Relaxed structures from a DFT study of Ag on Dy's site in Dy2O3 (Ia-3)

They can include metastable forms and reference structures, such as a clean host or a free molecule. Learned potentials proposed many of the starting structures, and made any amorphous part.

A periodic cell (AgDy31O48, charge -2), relaxed in r2SCAN:
80
Lattice="0 0 -10.5989 0 10.5989 0 10.5989 0 0" pbc="T T T"
Ag 0.036 0.049 -10.552
Dy 7.954 7.612 -10.59
Dy 2.623 8.299 -10.581
O 6.782 3.924 -9.567
O 1.491 6.642 -9.564
O 3.8 1.378 -9.548
O 8.946 9.125 -9.407
O 1.051 3.801 -9.223
O 6.337 6.78 -9.225
O 4.305 9.112 -9.22
O 6.639 1.035 -9.108
O 9.395 1.659 -9.118
O 3.937 4.266 -9.092
O 9.214 6.292 -9.117
O 1.471 9.407 -8.958
Dy 5.299 2.641 -8.302
Dy 10.57 7.975 -8.307
Dy 8.299 0.024 -7.978
Dy 2.297 5.301 -7.96
Dy 7.605 5.279 -7.964
Dy 2.987 10.586 -7.959
Dy 10.587 2.645 -7.611
Dy 5.317 7.96 -7.61
O 1.378 1.051 -6.8
O 9.221 4.261 -6.783
O 3.932 6.344 -6.806
O 6.674 9.563 -6.788
O 4.265 1.509 -6.662
O 6.343 3.797 -6.668
O 1.033 6.785 -6.68
O 9.56 9.105 -6.646
O 9.113 1.382 -6.293
O 1.509 3.939 -6.334
O 6.8 6.664 -6.348
O 3.816 9.221 -6.342
Dy 5.298 -0.001 -5.302
Dy 2.64 2.298 -5.299
Dy 7.959 2.99 -5.284
Dy 5.297 5.299 -5.302
Dy 10.598 5.299 -5.302
Dy 2.636 7.606 -5.322
Dy 7.955 8.298 -5.304
Dy 10.597 10.597 -5.304
O 6.779 1.377 -4.263
O 3.795 3.933 -4.258
O 9.085 6.656 -4.272
O 1.484 9.217 -4.315
O 1.034 1.49 -3.959
O 9.562 3.812 -3.925
O 4.252 6.801 -3.937
O 6.33 9.087 -3.944
O 3.921 1.033 -3.818
O 6.663 4.253 -3.799
O 1.376 6.336 -3.823
O 9.218 9.546 -3.805
Dy 5.277 2.636 -2.994
Dy 0.011 7.953 -2.993
Dy 7.61 0.011 -2.646
Dy 2.99 5.316 -2.642
Dy 8.298 5.298 -2.645
Dy 2.294 10.569 -2.627
Dy 0.024 2.622 -2.298
Dy 5.298 7.956 -2.303
O 9.123 1.192 -1.648
O 1.38 4.306 -1.487
O 6.657 6.331 -1.513
O 1.204 8.935 -1.488
O 3.957 9.561 -1.496
O 6.29 1.486 -1.383
O 4.259 3.817 -1.379
O 9.544 6.797 -1.382
O 1.649 1.471 -1.196
O 6.796 9.22 -1.057
O 9.104 3.955 -1.04
O 3.813 6.674 -1.039
Dy 7.972 2.298 -0.026
Dy 2.643 2.987 -0.014
Dy 5.298 5.3 -0.003
Dy 10.596 5.299 -0.003
Dy 5.298 10.597 -0.003

A periodic cell (AgDy31O48), relaxed in r2SCAN with forces of up to 0.13 eV/Å left:
80
Lattice="0 0 -10.5989 0 10.5989 0 10.5989 0 0" pbc="T T T"
Ag 0.011 0.007 -10.59
Dy 5.305 0.006 -10.594
Dy 7.996 2.266 -10.578
Dy 0.005 5.304 -10.593
Dy 5.305 5.306 -10.593
Dy 7.93 7.592 -10.579
O 6.828 3.91 -9.559
O 3.833 1.392 -9.547
O 1.483 6.727 -9.547
O 8.884 9.065 -9.353
O 9.66 1.353 -9.274
O 1.053 3.819 -9.225
O 6.324 6.781 -9.212
O 4.2 9.112 -9.225
O 1.253 9.664 -9.192
O 6.697 1.048 -9.097
O 3.956 4.285 -9.073
O 9.229 6.288 -9.096
Dy 5.319 2.662 -8.291
Dy 10.525 7.957 -8.308
Dy 2.984 0.047 -7.956
Dy 2.304 5.331 -7.951
Dy 7.61 5.291 -7.941
Dy 8.277 10.548 -7.929
Dy 0.038 2.641 -7.617
Dy 5.291 7.952 -7.603
O 1.387 1.05 -6.79
O 9.242 4.245 -6.797
O 3.923 6.359 -6.782
O 6.658 9.544 -6.767
O 4.255 1.491 -6.687
O 6.353 3.799 -6.659
O 1.035 6.808 -6.67
O 9.568 9.091 -6.618
O 9.129 1.384 -6.368
O 1.498 3.931 -6.357
O 3.782 9.249 -6.35
O 6.795 6.675 -6.339
Dy 0.006 0.006 -5.294
Dy 5.306 0.006 -5.294
Dy 2.663 2.325 -5.301
Dy 7.975 2.987 -5.297
Dy 0.006 5.306 -5.293
Dy 5.305 5.305 -5.293
Dy 2.635 7.624 -5.29
Dy 7.948 8.286 -5.286
O 6.829 1.362 -4.236
O 3.815 3.936 -4.249
O 9.111 6.68 -4.229
O 1.483 9.227 -4.217
O 1.044 1.52 -3.968
O 9.575 3.802 -3.916
O 4.257 6.812 -3.928
O 6.353 9.119 -3.902
O 3.953 1.068 -3.821
O 6.688 4.251 -3.804
O 1.368 6.366 -3.789
O 9.223 9.56 -3.798
Dy 5.319 2.659 -2.983
Dy 10.571 7.97 -2.969
Dy 2.334 0.066 -2.659
Dy 3.001 5.319 -2.646
Dy 8.306 5.28 -2.636
Dy 7.629 10.566 -2.63
Dy 0.085 2.652 -2.279
Dy 5.292 7.949 -2.298
O 1.383 4.323 -1.488
O 6.654 6.326 -1.514
O 3.914 9.562 -1.491
O 9.355 0.949 -1.402
O 6.408 1.497 -1.362
O 4.287 3.83 -1.375
O 9.557 6.793 -1.361
O 0.945 9.262 -1.314
O 1.727 1.546 -1.232
O 9.128 3.886 -1.038
O 3.781 6.701 -1.029
O 6.779 9.219 -1.041
Dy 2.68 3.021 -0.008
Dy 2.616 8.344 -0.009

A periodic cell (AgDy31O48, atomic moments summing to 1.8 μB), relaxed in r2SCAN:
80
Lattice="0 0 -10.5989 0 10.5989 0 10.5989 0 0" pbc="T T T"
Dy 7.954 2.287 -10.596
Dy 2.637 2.99 -10.579
Dy 5.29 5.301 -10.598
O 3.807 1.381 -9.551
O 6.793 3.926 -9.556
O 1.487 6.681 -9.556
O 9.099 9.228 -9.563
O 9.556 1.491 -9.228
O 1.039 3.818 -9.22
O 6.336 6.805 -9.232
O 4.233 9.112 -9.225
O 6.671 1.044 -9.102
O 3.92 4.258 -9.097
O 9.214 6.356 -9.109
O 1.36 9.566 -9.107
Dy 5.301 2.654 -8.291
Dy 10.592 7.963 -8.311
Dy 2.978 0.021 -7.952
Dy 7.6 5.304 -7.953
Dy 8.304 10.598 -7.961
Dy 2.298 5.311 -7.947
Dy 0.01 2.648 -7.612
Dy 5.285 7.956 -7.61
O 1.369 1.049 -6.782
O 9.223 4.254 -6.802
O 3.917 6.351 -6.792
O 6.664 9.559 -6.802
O 4.247 1.503 -6.67
O 6.339 3.807 -6.671
O 1.033 6.803 -6.673
O 9.547 9.103 -6.679
O 9.101 1.376 -6.355
O 1.492 3.93 -6.341
O 6.783 6.674 -6.349
O 3.786 9.236 -6.346
Dy 5.29 0.002 -5.299
Dy 10.589 0.001 -5.299
Dy 2.642 2.309 -5.287
Dy 7.944 2.99 -5.302
Dy 5.29 5.301 -5.299
Dy 10.589 5.301 -5.299
Dy 2.635 7.613 -5.296
Dy 7.937 8.293 -5.31
O 6.794 1.367 -4.251
O 9.088 6.672 -4.257
O 3.796 3.928 -4.249
O 1.479 9.226 -4.242
O 1.031 1.499 -3.919
O 9.547 3.798 -3.924
O 4.24 6.795 -3.927
O 6.332 9.1 -3.929
O 3.915 1.044 -3.795
O 6.662 4.251 -3.805
O 1.357 6.349 -3.795
O 9.21 9.553 -3.816
Dy 5.293 2.647 -2.988
Dy 10.568 7.954 -2.986
Dy 8.282 5.291 -2.651
Dy 2.276 0.006 -2.636
Dy 2.979 5.297 -2.645
Dy 7.601 10.58 -2.645
Dy 10.587 2.639 -2.285
Dy 5.279 7.948 -2.307
O 9.218 1.037 -1.492
O 1.365 4.246 -1.488
O 6.66 6.344 -1.5
O 3.909 9.558 -1.496
O 6.346 1.491 -1.373
O 4.243 3.797 -1.365
O 9.541 6.784 -1.378
O 1.023 9.111 -1.37
O 1.481 1.374 -1.034
O 9.092 3.921 -1.042
O 3.786 6.676 -1.042
O 6.772 9.221 -1.046
Dy 5.29 0.002 0
Ag 10.588 0.001 0
Dy 10.589 5.301 0.001
Dy 7.943 7.612 -0.018
Dy 2.626 8.315 -0.002

A periodic cell (AgDy31O48, charge +2), relaxed in r2SCAN with forces of up to 0.14 eV/Å left:
80
Lattice="0 0 -10.5989 0 10.5989 0 10.5989 0 0" pbc="T T T"
Ag 0.005 0.01 -10.596
Dy 5.306 0.007 -10.592
Dy 7.949 2.292 -10.573
Dy 0.006 5.305 -10.593
Dy 5.306 5.306 -10.593
Dy 2.667 3 -10.54
O 9.24 9.311 -9.689
O 3.835 1.387 -9.551
O 6.82 3.929 -9.549
O 1.505 6.714 -9.549
O 9.699 1.372 -9.3
O 1.048 3.835 -9.212
O 6.354 6.822 -9.236
O 4.193 9.113 -9.224
O 1.297 9.706 -9.23
O 6.713 1.05 -9.093
O 3.927 4.256 -9.099
O 9.237 6.417 -9.101
Dy 5.327 2.667 -8.278
Dy 0.027 7.949 -8.306
Dy 2.998 0.06 -7.933
Dy 2.32 5.328 -7.932
Dy 7.619 5.324 -7.942
Dy 8.318 10.586 -7.937
Dy 0.059 2.668 -7.599
Dy 5.287 7.954 -7.607
O 1.385 1.049 -6.765
O 9.248 4.255 -6.811
O 3.927 6.359 -6.78
O 6.681 9.561 -6.806
O 4.255 1.5 -6.673
O 6.359 3.819 -6.672
O 1.05 6.82 -6.67
O 9.56 9.107 -6.705
O 9.112 1.375 -6.405
O 1.5 3.927 -6.343
O 6.793 6.684 -6.347
O 3.787 9.249 -6.344
Dy 0.006 0.006 -5.294
Dy 5.305 0.006 -5.293
Dy 2.666 2.321 -5.272
Dy 7.953 2.992 -5.311
Dy 0.006 5.306 -5.293
Dy 5.305 5.306 -5.294
Dy 2.657 7.62 -5.275
Dy 7.945 8.292 -5.317
O 6.822 1.363 -4.244
O 3.818 3.927 -4.24
O 9.111 6.686 -4.242
O 1.497 9.237 -4.182
O 1.05 1.506 -3.886
O 9.561 3.793 -3.917
O 4.252 6.793 -3.915
O 6.357 9.111 -3.913
O 3.929 1.051 -3.779
O 6.684 4.252 -3.806
O 1.363 6.354 -3.777
O 9.223 9.563 -3.825
Dy 5.324 2.657 -2.979
Dy 10.552 7.944 -2.989
Dy 2.293 0.026 -2.651
Dy 8.292 5.282 -2.654
Dy 7.611 10.552 -2.655
Dy 2.991 5.288 -2.645
Dy 10.585 2.66 -2.281
Dy 5.282 7.945 -2.307
O 1.374 4.193 -1.487
O 6.686 6.357 -1.488
O 3.894 9.561 -1.493
O 9.313 0.906 -1.358
O 6.417 1.497 -1.362
O 4.255 3.788 -1.35
O 9.563 6.774 -1.376
O 0.909 9.239 -1.287
O 9.106 3.894 -1.039
O 3.792 6.682 -1.038
O 6.774 9.223 -1.035
O 1.373 1.3 -0.899
Dy 7.944 7.61 -0.046
Dy 2.662 8.318 -0.013

A periodic cell (AgDy31O48, charge -4), relaxed in r2SCAN:
80
Lattice="0 0 -10.5989 0 10.5989 0 10.5989 0 0" pbc="T T T"
Dy 5.265 5.303 -10.596
Dy 7.948 7.62 -10.583
Dy 2.587 2.917 -10.547
Dy 2.595 8.308 -10.529
Ag 0.67 0.578 -10.001
O 3.931 1.425 -9.597
O 6.75 3.929 -9.593
O 1.467 6.599 -9.628
O 8.942 9.107 -9.388
O 1.011 3.894 -9.192
O 6.334 6.773 -9.221
O 4.362 9.136 -9.25
O 6.622 0.989 -9.13
O 3.925 4.266 -9.08
O 9.179 6.265 -9.128
O 9.135 1.877 -9.002
O 1.704 9.004 -8.568
Dy 5.321 2.628 -8.323
Dy 10.53 7.928 -8.267
Dy 8.307 0.039 -8.014
Dy 2.933 0.057 -8.028
Dy 7.609 5.244 -7.969
Dy 2.276 5.307 -7.978
Dy 0.061 2.563 -7.684
Dy 5.309 7.983 -7.621
O 9.224 4.256 -6.765
O 3.933 6.342 -6.818
O 6.699 9.559 -6.804
O 1.418 1.004 -6.699
O 4.271 1.518 -6.683
O 6.354 3.783 -6.662
O 0.994 6.712 -6.668
O 9.539 9.066 -6.631
O 6.793 6.648 -6.351
O 9.129 1.345 -6.274
O 1.527 3.908 -6.341
O 3.861 9.213 -6.316
Dy 2.626 7.605 -5.371
Dy 2.631 2.269 -5.287
Dy 7.987 2.969 -5.294
Dy 0.008 5.246 -5.299
Dy 5.284 5.283 -5.312
Dy 7.952 8.274 -5.304
Dy 0 10.563 -5.308
Dy 5.31 10.597 -5.341
O 6.782 1.375 -4.269
O 9.09 6.631 -4.276
O 1.476 9.173 -4.324
O 3.784 3.931 -4.25
O 0.976 1.463 -4.006
O 6.335 9.083 -3.957
O 3.936 0.993 -3.869
O 9.565 3.79 -3.91
O 4.245 6.796 -3.95
O 6.651 4.239 -3.807
O 1.383 6.323 -3.831
O 9.219 9.502 -3.793
Dy 5.24 2.623 -2.993
Dy 0.025 7.935 -2.976
Dy 7.636 0.016 -2.658
Dy 8.28 5.289 -2.653
Dy 2.332 10.52 -2.655
Dy 2.981 5.311 -2.611
Dy 0.063 2.595 -2.309
Dy 5.295 7.95 -2.318
O 9.135 1.212 -1.674
O 1.974 1.678 -1.565
O 1.351 4.351 -1.476
O 6.642 6.324 -1.517
O 1.216 8.924 -1.475
O 3.976 9.54 -1.523
O 6.286 1.473 -1.425
O 4.282 3.848 -1.381
O 9.51 6.803 -1.392
O 9.079 3.963 -1.068
O 6.816 9.21 -1.091
O 3.803 6.698 -1.025
Dy 7.95 2.32 -0.079
Dy 10.573 5.293 -0.009
Dy 5.307 10.597 -0.03

A periodic cell (AgDy31O48, charge -3, atomic moments summing to 0.6 μB), relaxed in r2SCAN with forces of up to 0.11 eV/Å left:
80
Lattice="0 0 -10.5989 0 10.5989 0 10.5989 0 0" pbc="T T T"
Dy 7.954 7.615 -10.586
Dy 2.618 8.291 -10.576
Dy 2.598 2.944 -10.548
Ag 0.564 0.549 -10.045
O 3.904 1.394 -9.593
O 6.773 3.918 -9.583
O 1.488 6.631 -9.584
O 8.93 9.108 -9.385
O 1.015 3.891 -9.202
O 6.332 6.769 -9.227
O 4.318 9.12 -9.232
O 6.644 1.011 -9.121
O 9.286 1.731 -9.086
O 3.933 4.258 -9.083
O 9.202 6.279 -9.127
O 1.519 9.275 -8.866
Dy 5.32 2.629 -8.316
Dy 10.543 7.952 -8.298
Dy 2.956 0.047 -8.01
Dy 8.302 0.02 -7.99
Dy 2.293 5.307 -7.966
Dy 7.614 5.258 -7.972
Dy 0.06 2.586 -7.652
Dy 5.313 7.968 -7.621
O 9.236 4.248 -6.788
O 3.94 6.344 -6.808
O 6.68 9.556 -6.794
O 1.407 1.004 -6.704
O 4.271 1.512 -6.676
O 6.359 3.786 -6.669
O 1.027 6.762 -6.678
O 9.557 9.085 -6.634
O 6.802 6.652 -6.355
O 9.134 1.363 -6.29
O 1.526 3.92 -6.337
O 3.82 9.223 -6.349
Dy 2.643 2.281 -5.288
Dy 7.983 2.974 -5.296
Dy 0.006 5.272 -5.31
Dy 5.299 5.285 -5.311
Dy 2.638 7.601 -5.336
Dy 7.957 8.283 -5.306
Dy 5.299 10.591 -5.323
Dy 10.595 10.58 -5.288
O 6.782 1.369 -4.277
O 3.801 3.927 -4.251
O 9.093 6.641 -4.279
O 1.482 9.19 -4.317
O 1.025 1.476 -3.964
O 6.33 9.078 -3.955
O 9.57 3.803 -3.928
O 4.254 6.789 -3.943
O 3.932 1.014 -3.834
O 6.666 4.241 -3.807
O 1.382 6.32 -3.827
O 9.217 9.513 -3.794
Dy 5.272 2.625 -2.994
Dy 0.024 7.942 -2.98
Dy 7.628 0.011 -2.654
Dy 8.296 5.29 -2.652
Dy 2.988 5.3 -2.627
Dy 2.312 10.532 -2.644
Dy 0.032 2.605 -2.306
Dy 5.302 7.943 -2.313
O 9.122 1.21 -1.674
O 1.376 4.306 -1.476
O 6.653 6.316 -1.518
O 1.223 8.922 -1.487
O 3.976 9.545 -1.511
O 6.291 1.47 -1.406
O 4.259 3.807 -1.373
O 9.526 6.802 -1.392
O 1.741 1.508 -1.321
O 9.098 3.962 -1.051
O 6.814 9.204 -1.083
O 3.815 6.668 -1.038
Dy 7.965 2.298 -0.064
Dy 5.284 5.286 -0.004
Dy 10.592 5.307 -0.014
Dy 5.32 10.582 -0.016

A periodic cell (AgDy31O48, charge -1, atomic moments summing to 0.9 μB), relaxed in r2SCAN with forces of up to 0.11 eV/Å left:
80
Lattice="0 0 -10.5989 0 10.5989 0 10.5989 0 0" pbc="T T T"
Dy 7.954 2.309 -10.579
Dy 2.637 2.978 -10.595
O 3.802 1.379 -9.551
O 6.779 3.936 -9.552
O 1.492 6.671 -9.561
O 9.065 9.23 -9.529
O 1.048 3.813 -9.22
O 6.346 6.803 -9.233
O 4.26 9.116 -9.222
O 6.634 1.037 -9.099
O 9.381 1.684 -9.088
O 3.923 4.259 -9.102
O 9.224 6.346 -9.112
O 1.378 9.553 -9.127
Dy 5.294 2.649 -8.292
Dy 10.593 7.987 -8.328
Dy 2.976 0.009 -7.967
Dy 8.307 0.044 -7.967
Dy 2.299 5.307 -7.954
Dy 7.608 5.298 -7.956
Dy 10.584 2.66 -7.598
Dy 5.303 7.964 -7.615
O 1.371 1.05 -6.794
O 9.218 4.272 -6.78
O 3.932 6.346 -6.805
O 6.673 9.564 -6.796
O 4.248 1.5 -6.671
O 6.342 3.803 -6.669
O 1.036 6.806 -6.686
O 9.557 9.113 -6.682
O 6.793 6.673 -6.351
O 3.801 9.229 -6.353
O 9.108 1.378 -6.291
O 1.514 3.945 -6.329
Dy 5.298 0 -5.302
Dy 10.598 0 -5.302
Dy 2.641 2.299 -5.29
Dy 7.953 2.993 -5.289
Dy 5.298 5.299 -5.302
Dy 10.598 5.299 -5.302
Dy 2.643 7.605 -5.314
Dy 7.955 8.299 -5.314
O 3.803 3.925 -4.252
O 9.082 6.653 -4.275
O 1.488 9.22 -4.313
O 6.795 1.369 -4.25
O 1.039 1.486 -3.922
O 9.561 3.793 -3.918
O 4.255 6.794 -3.934
O 6.348 9.099 -3.933
O 3.924 1.035 -3.807
O 6.665 4.253 -3.799
O 1.378 6.327 -3.823
O 9.225 9.548 -3.81
Dy 5.294 2.634 -2.989
Dy 0.012 7.939 -3.006
Dy 2.988 5.301 -2.648
Dy 8.297 5.29 -2.65
Dy 2.289 10.555 -2.637
Dy 7.62 10.59 -2.636
Dy 0.005 2.611 -2.275
Dy 5.301 7.949 -2.312
O 9.219 1.044 -1.475
O 1.372 4.252 -1.492
O 6.673 6.34 -1.501
O 1.212 8.918 -1.514
O 3.962 9.562 -1.505
O 6.337 1.483 -1.381
O 4.251 3.796 -1.371
O 9.548 6.785 -1.384
O 1.534 1.37 -1.077
O 3.817 6.663 -1.052
O 6.794 9.219 -1.053
O 9.105 3.926 -1.043
Dy 5.298 0 -0.002
Dy 5.298 5.299 -0.002
Dy 10.598 5.299 -0.003
Dy 7.959 7.62 -0.01
Dy 2.642 8.29 -0.024
Ag 10.597 10.595 -0.005

A periodic cell (AgDy31O48, charge +1, atomic moments summing to 0.9 μB), relaxed in r2SCAN:
80
Lattice="0 0 -10.5989 0 10.5989 0 10.5989 0 0" pbc="T T T"
Ag 0.006 0.006 -10.592
Dy 5.305 0.006 -10.593
Dy 7.972 2.279 -10.575
Dy 2.672 3.01 -10.572
Dy 0.006 5.305 -10.593
Dy 5.305 5.305 -10.593
O 6.824 3.921 -9.554
O 3.834 1.39 -9.547
O 1.495 6.719 -9.548
O 9.069 9.195 -9.528
O 9.683 1.364 -9.285
O 1.051 3.827 -9.218
O 6.342 6.807 -9.225
O 4.198 9.113 -9.225
O 1.279 9.677 -9.205
O 6.707 1.048 -9.095
O 3.942 4.269 -9.086
O 9.233 6.358 -9.097
Dy 5.325 2.664 -8.284
Dy 10.585 7.953 -8.307
Dy 2.991 0.051 -7.944
Dy 2.314 5.328 -7.941
Dy 7.615 5.309 -7.941
Dy 8.301 10.569 -7.932
Dy 0.048 2.653 -7.607
Dy 5.286 7.952 -7.605
O 1.387 1.049 -6.776
O 9.244 4.251 -6.805
O 3.925 6.359 -6.781
O 6.671 9.552 -6.791
O 4.255 1.497 -6.679
O 6.356 3.81 -6.666
O 1.046 6.813 -6.669
O 9.562 9.098 -6.664
O 9.12 1.379 -6.386
O 1.5 3.928 -6.35
O 6.793 6.68 -6.343
O 3.786 9.248 -6.346
Dy 0.006 0.006 -5.294
Dy 5.305 0.006 -5.294
Dy 2.664 2.322 -5.285
Dy 7.964 2.989 -5.306
Dy 0.006 5.306 -5.294
Dy 5.305 5.306 -5.294
Dy 2.647 7.622 -5.282
Dy 7.946 8.289 -5.301
O 6.824 1.363 -4.241
O 3.818 3.932 -4.245
O 9.111 6.684 -4.237
O 1.49 9.233 -4.201
O 1.048 1.513 -3.923
O 9.565 3.799 -3.919
O 4.254 6.802 -3.922
O 6.355 9.115 -3.909
O 3.94 1.059 -3.796
O 6.686 4.253 -3.807
O 1.366 6.361 -3.783
O 9.223 9.562 -3.811
Dy 5.324 2.659 -2.982
Dy 10.563 7.958 -2.979
Dy 2.31 0.043 -2.654
Dy 2.995 5.302 -2.646
Dy 8.297 5.284 -2.646
Dy 7.619 10.561 -2.643
Dy 0.025 2.658 -2.28
Dy 5.286 7.948 -2.303
O 1.378 4.253 -1.49
O 6.669 6.343 -1.501
O 3.904 9.562 -1.492
O 9.331 0.934 -1.381
O 6.412 1.498 -1.362
O 4.268 3.804 -1.362
O 9.559 6.784 -1.368
O 0.928 9.247 -1.302
O 1.54 1.416 -1.057
O 9.115 3.892 -1.039
O 3.787 6.69 -1.034
O 6.777 9.221 -1.04
Dy 7.939 7.601 -0.015
Dy 2.638 8.332 -0.012

A periodic cell (AgDy31O48, charge -2), relaxed in r2SCAN:
80
Lattice="0 0 -10.5989 0 10.5989 0 10.5989 0 0" pbc="T T T"
Dy 5.285 5.313 -10.585
Dy 7.935 7.603 -10.596
Dy 2.651 8.309 -10.571
Dy 0.015 10.594 -10.584
Dy 5.278 10.576 -10.556
O 3.95 1.499 -9.761
O 6.791 3.923 -9.567
O 1.496 6.649 -9.566
O 9.068 9.223 -9.559
O 4.382 8.925 -9.354
O 9.55 1.5 -9.232
O 1.032 3.806 -9.231
O 6.371 6.767 -9.217
O 1.284 9.469 -9.192
O 6.694 1.032 -9.099
O 3.912 4.282 -9.101
O 9.231 6.331 -9.116
Dy 5.266 2.611 -8.314
Dy 0.001 7.954 -8.297
Dy 8.295 0 -7.952
Dy 2.295 5.301 -7.952
Dy 7.595 5.3 -7.952
Ag 2.955 10.573 -7.936
Dy 0.003 2.645 -7.606
Dy 5.267 7.989 -7.589
O 9.23 4.267 -6.789
O 3.912 6.317 -6.801
O 6.694 9.567 -6.805
O 1.285 1.132 -6.713
O 6.372 3.834 -6.686
O 1.032 6.794 -6.672
O 9.552 9.099 -6.671
O 4.386 1.679 -6.548
O 9.068 1.375 -6.343
O 1.497 3.952 -6.337
O 6.792 6.677 -6.336
O 3.948 9.102 -6.141
Dy 0.015 0.007 -5.32
Dy 5.279 0.027 -5.346
Dy 2.651 2.29 -5.334
Dy 7.936 2.997 -5.307
Dy 5.285 5.286 -5.318
Dy 10.598 5.301 -5.301
Dy 2.658 7.605 -5.298
Dy 7.934 8.304 -5.299
O 9.088 6.671 -4.257
O 1.481 9.22 -4.258
O 6.809 1.39 -4.235
O 3.792 3.93 -4.249
O 1.029 1.486 -3.901
O 9.544 3.806 -3.926
O 4.257 6.773 -3.92
O 6.352 9.108 -3.925
O 3.917 1.044 -3.789
O 6.663 4.26 -3.804
O 1.354 6.339 -3.789
O 9.219 9.55 -3.801
Dy 5.289 2.639 -2.992
Dy 10.592 7.959 -2.997
Dy 2.297 0 -2.653
Dy 7.597 0.001 -2.653
Dy 2.991 5.3 -2.652
Dy 8.282 5.3 -2.652
Dy 10.591 2.641 -2.307
Dy 5.289 7.96 -2.313
O 9.217 1.05 -1.504
O 1.355 4.26 -1.516
O 6.662 6.339 -1.5
O 3.916 9.555 -1.515
O 6.353 1.491 -1.38
O 4.257 3.826 -1.385
O 9.545 6.794 -1.378
O 1.03 9.114 -1.403
O 3.792 6.669 -1.055
O 6.81 9.209 -1.071
O 1.481 1.379 -1.048
O 9.088 3.929 -1.047
Dy 7.934 2.296 -0.004
Dy 2.658 2.994 -0.005
Dy 0 5.298 -0.005

A periodic cell (AgDy31O48), relaxed in r2SCAN with forces of up to 0.17 eV/Å left:
80
Lattice="0 0 -10.5989 0 10.5989 0 10.5989 0 0" pbc="T T T"
Dy 5.311 0.045 -10.583
Dy 7.944 7.623 -10.594
Dy 2.658 8.332 -10.571
O 3.986 1.563 -9.852
O 6.777 3.936 -9.565
O 9.156 9.234 -9.557
O 1.484 6.711 -9.548
O 9.558 1.515 -9.241
O 1.023 3.828 -9.238
O 6.301 6.848 -9.229
O 6.712 1.046 -9.1
O 3.906 4.296 -9.114
O 9.206 6.348 -9.085
O 4.12 9.295 -9.061
O 1.395 9.622 -9.026
Dy 5.261 2.619 -8.368
Dy 10.592 7.93 -8.264
Dy 8.319 0 -7.951
Dy 2.292 5.3 -7.951
Dy 7.574 5.299 -7.952
Ag 2.808 10.596 -7.947
Dy 10.594 2.668 -7.64
Dy 5.263 7.98 -7.535
O 1.397 0.978 -6.873
O 4.12 1.304 -6.841
O 9.207 4.249 -6.819
O 3.906 6.305 -6.789
O 6.712 9.554 -6.801
O 6.304 3.754 -6.675
O 1.022 6.772 -6.665
O 9.557 9.084 -6.662
O 1.485 3.888 -6.354
O 9.156 1.365 -6.345
O 6.776 6.663 -6.339
O 3.978 9.043 -6.06
Dy 2.658 2.267 -5.331
Dy 7.943 2.975 -5.31
Dy 5.284 5.274 -5.305
Dy 10.592 5.284 -5.294
Dy 2.655 7.57 -5.27
Dy 7.951 8.274 -5.295
Dy 0.008 10.546 -5.292
Dy 5.309 10.554 -5.32
O 6.812 1.374 -4.254
O 3.789 3.892 -4.285
O 9.106 6.663 -4.249
O 1.493 9.21 -4.218
O 1.058 1.492 -3.974
O 9.538 3.795 -3.94
O 4.263 6.747 -3.897
O 6.373 9.101 -3.919
O 3.937 1.048 -3.836
O 6.67 4.246 -3.811
O 1.347 6.321 -3.782
O 9.244 9.549 -3.808
Dy 5.305 2.646 -2.992
Dy 0.003 7.938 -2.971
Dy 2.334 0.001 -2.651
Dy 7.617 0 -2.653
Dy 2.997 5.3 -2.653
Dy 8.277 5.299 -2.652
Dy 0.005 2.662 -2.333
Dy 5.305 7.954 -2.311
O 9.245 1.049 -1.496
O 1.347 4.28 -1.523
O 6.67 6.353 -1.494
O 3.937 9.551 -1.467
O 6.375 1.498 -1.386
O 4.263 3.855 -1.409
O 9.538 6.803 -1.365
O 1.058 9.106 -1.328
O 1.493 1.389 -1.085
O 9.106 3.934 -1.056
O 6.814 9.226 -1.053
O 3.788 6.707 -1.021
Dy 0.009 0.053 -0.011
Dy 7.951 2.323 -0.009
Dy 2.656 3.03 -0.036
Dy 5.284 5.323 0
Dy 10.591 5.315 -0.01
